Calculated properties

## BaMgYWO6 (Cm)
PBEsol results
average volume per atom: 13.1 Å³/atom

## Pb2CdSn3S6 (No. 12)
PET-MAD-S 1.6 (machine-learned potential) results
average volume per atom: 25.1 Å³/atom

## GeSi3 (No. 10), biaxially strained by -1% in the (010) plane
PET-OMat-S (machine-learned potential) results
average volume per atom: 20.8 Å³/atom

## NbPdGe (P63mc)
PET-MAD-S 1.6 (machine-learned potential) results
average volume per atom: 16.1 Å³/atom

## SrScAgTe3 (Cmcm)
PBEsol results
average volume per atom: 27.9 Å³/atom

## Sc5P4As (No. 71)
r2SCAN+D3(BJ)-ATM results
average volume per atom: 18.9 Å³/atom

## chalcopyrite cadmium germanium phosphide (No. 122), biaxially strained by -1% in the (001) plane
PET-OMat-S (machine-learned potential) results
average volume per atom: 22.9 Å³/atom
experimental value: unstrained CdGeP2 (I-42d): volume = 22.15 Å³/atom (diffraction)

## InSbSeTe2 (No. 12)
r2SCAN+D3(BJ) results
average volume per atom: 30.4 Å³/atom

## Sn5GeSi4C2 (No. 8), biaxially strained by -2% in the (001) plane
HSE06 results
average volume per atom: 20.9 Å³/atom

## La2Ni3Ge (No. 187)
HISS+SOC results
average volume per atom: 20.0 Å³/atom

## Au2ZnGeTe2Se2 (No. 1)
vdW-DF-C09 results
average volume per atom: 25.5 Å³/atom

## V3MoRu2 (No. 123)
LDA results
average volume per atom: 13.2 Å³/atom

## MgCdSTe (No. 156)
HSEsol results
average volume per atom: 28.3 Å³/atom

## potassium hexahydridosilicate (No. 225)
r2SCAN0 results
average volume per atom: 12.8 Å³/atom

## GeSi2C3 (Cm)
r2SCAN results
average volume per atom: 11.3 Å³/atom

## InSnSb (No. 186), -1.2% uniaxial deformation along [0001]
PBEsol results
average volume per atom: 28.8 Å³/atom

## Zn2SnSiSb4 (No. 82)
r2SCAN results
average volume per atom: 29.5 Å³/atom

## MgCdS2 (No. 115)
PBEsol results
average volume per atom: 23.6 Å³/atom

## zinc-blende CdTe (F-43m), -1% biaxial strain in the (110) plane
PBEsol results
average volume per atom: 33.8 Å³/atom
experimental value: unstrained CdTe (F-43m): volume = 34.01 Å³/atom (diffraction)

## CsRbLi2Br2Cl2 (No. 38)
HSE06 results
average volume per atom: 31.4 Å³/atom

## CsInS2 (No. 166)
r2SCAN results
average volume per atom: 27.0 Å³/atom

## Ti2C (Fd-3m)
PET-MAD-S 1.6 (machine-learned potential) results
average volume per atom: 13.3 Å³/atom

## AuSnSb (No. 156), pressurized to 6 GPa
r2SCAN+SOC results
average volume per atom: 23.0 Å³/atom

## Ga3AlSbP3 (No. 6)
r2SCAN results
average volume per atom: 22.3 Å³/atom

## CsKAuP (Ama2)
r2SCAN results
average volume per atom: 32.1 Å³/atom

## In5N2PSbAs (Cm)
PBEsol results
average volume per atom: 22.6 Å³/atom

## Ba3SnS4 (No. 25), pressurized to 2 GPa
r2SCAN results
average volume per atom: 29.1 Å³/atom

## Sr2Ca2Mg2AsP3 (No. 8)
HISS results
average volume per atom: 25.2 Å³/atom

## Ga4AlN5 (No. 82)
PBEsol results
average volume per atom: 11.2 Å³/atom

## Pd5CdSe (No. 123)
r2SCAN results
average volume per atom: 16.4 Å³/atom

## NbAs2 (C2/m), -3% biaxial strain in the (100) plane
PET-OMat-S (machine-learned potential) results
average volume per atom: 17.8 Å³/atom
experimental value: unstrained NbAs2 (C2/m): volume = 18.01 Å³/atom (295 K, diffraction)

## HgBe3S2Se2 (No. 25)
LDA results
average volume per atom: 17.5 Å³/atom